Simulation summary

Calculations on ordered Sc0.25Al0.75N (space group Cm, no. 8) with r²SCAN yield a hole effective mass (harmonic mean over directions) of 3.012 m_e.
With PBE, we obtain for an ultrathin sheet of Sb2Te3 (ε_biax = -1% in plane) an ionisation energy of 4.94 eV.
Calculations on Ba2RuNbO6 (space group P4/mmm, no. 123) ((001) in-plane biaxial strain of +3%, no out-of-plane cell relaxation) with SevenNet-l3i5 (machine-learned potential) yield an energy difference ΔE with respect to the unstrained lattice of 27.76 meV per atom and a mean in-plane stress σ∥ (positive = tensile) of 9.880 GPa.
Calculations on BaTaO3 (space group Pm-3m, no. 221) with revPBE yield a cell volume per atom of 14.2 Å³/atom.
Calculations on ordered Ge0.5Si0.5O2 (space group C2, no. 5) with PBE yield a minimum first-shell coordination distance d_min of O of 1.615 Å and a maximum first-shell O–neighbour separation r_max of 1.749 Å.
With PBE+D3(BJ), we obtain for t-Te (under biaxial strain of -1.5% in the (0001) plane) (remark: without LO-TO splitting) a highest-frequency Γ mode without LO–TO splitting of 126 1/cm. In the lab, unstrained Te (hexagonal (trigonal) tellurium, P3121) shows a highest zone-centre phonon of 141.1 cm⁻¹ (Raman).
Calculations on ordered Sn0.125Ge0.875 (space group Pmm2, no. 25) with PBEsol yield a formation energy from the elements of 0.02 eV/atom.
With PET-OMAD-S (machine-learned potential), we obtain for an ultrathin sheet of InCl3 (fixed InBr3 cell) a softest optical mode frequency at q = 0 (negative if unstable) of 64.15 1/cm.
Calculations on Si2N2O (space group Cmc2_1, no. 36) with PET-OMat-S+D3(BJ) (machine-learned potential) yield a cell volume per atom of 11.9 Å³/atom. Experiment gives Si2N2O (Cmc21) a volume of 11.81 Å³/atom (diffraction).
With revPBE, we obtain for YNbO4 (space group P-4m2, no. 115) (pressure: 1.5 GPa) a calculated minimum direct energy gap of 1.938 eV. As measured, YNbO4 (C2/c) has an optical gap of 4.4 eV (at an unstated temperature, from Tauc plots of transmittance, on a single crystal).
With PBE+D3(BJ), we obtain for RbSrBr2I (space group P4/mmm, no. 123) a stiffness matrix element C33 of 39.23 GPa and a stiffness matrix element C44 of 3.72 GPa.
Calculations on ordered Nb0.5Ta0.5O2 (space group Cm, no. 8) with r²SCAN (remark: doubtful: it includes the strain energy of another functional's geometry) yield a formation energy from the elements of -2.48 eV/atom.